Computed values

We ran rev-vdW-DF2 on a 2D form of triclinic lead(II) oxalate [P-1, triclinic] (1 layer) and found that its formation energy is -1.23 eV per atom.
When a neutral Se vacancy in Cu2GaAlSe4 [I-4] (32-atom cell, from the pure elements) is calculated with PET-OMat-S (machine-learned potential), the formation energy is 2.62 eV.
We ran DFT-PBEsol on hexagonal ReVB4(11-20) surface [P-6m2, hexagonal] (5.7 Å film) and found that its work function is 4.49 eV.
When gallium monoarsenide(1 1 0) surface (16.3 Å film) is calculated with DFT (LDA), the calculated smallest direct gap is 0.548 eV. When bulk GaAs (sphalerite, F-43m) is measured, the band gap is 1.43 eV (at Γ).
We ran PBE+D3(BJ) on monoclinic TeSe [C2, monoclinic] and found that its volume is 28.1 Å³ per atom.
We ran r2SCAN+rVV10 on Ga_{Ge} in orthorhombic ordered TiSi0.75Ge0.25 [Fmmm, orthorhombic] (1 in 4) and found that its density of states within about 0.4 eV of the Fermi level is 0.558 states/eV per atom.
We ran DFT-PBE on the (001) surface of beta-RuP4 [P-1] (11.6 Å film) (remark: doubtful: it includes the strain energy of another functional's geometry) and found that its surface energy is 1.41 J/m².
We ran DFT-PBEsol on the (11-20) surface of MoGeC2 [P3m1] (6.4 Å film) and found that its mean distance to the nearest neighbour is 1.930 Å, its distance between the film's outermost nuclei is 5.360 Å and its shortest distance between two atoms is 1.880 Å.
When ScBN2 [P3m1] is calculated with DFT-PBE, the calculated band gap is 2.07 eV.
We ran GLLB-SC on a sheet of GeTiO3 [R-3] (2 layers) and found that its hole mass (harmonic mean over directions) is 0.754 m_e.
When a 2D form of monoclinic ordered InTe0.5Se0.25S0.25 [Cm, monoclinic] (2 layers) is calculated with r2SCAN+D3(BJ) (remark: doubtful), the electron affinity is 4.15 eV.
We ran DFT-r2SCAN on tetragonal AlNiRuTi(1 1 0) surface [P4mm, tetragonal] (8.6 Å film) (remark: doubtful: it includes the strain energy of another functional's geometry) and found that its surface energy is 2.04 J/m².
When orthorhombic W4Ti [Fmmm, orthorhombic] is calculated with EAM (force field), the volume is 16.2 Å³ per atom.
We ran MACE-MPA-0 (machine-learned potential) on a neutral O vacancy (site 1 of 4) in HfTiO4 [P21] (24-atom cell, from the pure elements) and found that its formation energy is 4.84 eV.
We ran DFT-r2SCAN on Cu3Au-type Ir3Zr(1 1 1) surface (6.9 Å film) (remark: doubtful: it includes the strain energy of another functional's geometry) and found that its surface energy is 2.60 J/m².
When Bi substituting for Sn in 2H-SnS2 [P-3m1] (under -2.4% of biaxial strain in the (0001) plane, 1 in 9) is calculated with PBE+D3(BJ), the substitution energy is 1.54 eV.
When neutral O_{i} in monoclinic ordered Ge0.75Si0.25O2 [C2, monoclinic] (24-atom cell) is calculated with HSE06@PBE, the calculated widest gap near the Fermi level is 4.983 eV and the calculated gap between filled and empty levels is 4.983 eV.
When monoclinic GaIn2Sc3N6 [C2/m, monoclinic] is calculated with DFT-PBEsol, the shortest distance between two atoms is 2.193 Å.
When the (11-20) surface of Al3NPAs [P3m1] (3.7 Å film) is calculated with DFT-PBEsol, the electron affinity is 3.89 eV.
When orthorhombic CsCNO [Pnma, orthorhombic] is calculated with HSE06@PBE, the calculated band gap is 5.88 eV.
When monoclinic In2GaP2As [Cm, monoclinic] is calculated with LAK, the electron effective mass is 0.10 electron masses.
When orthorhombic titanium monosilicide [Cmmm, orthorhombic] is calculated with DFT (LDA), the formation energy is -0.60 eV per atom. In experiments on TiSi (Pnma), the formation enthalpy is -145 kJ/mol (direct reaction calorimetry).
When neutral V_{N} in chalcopyrite-type LiPN2 (32-atom cell) is calculated with HSEsol (remark: doubtful), the calculated widest gap near the Fermi level is 1.362 eV.
We ran DFT-PBE on a 2D form of hafnium(IV) sulfide and found that its calculated widest gap near the Fermi level is 1.306 eV and its calculated gap between filled and empty levels is 1.306 eV.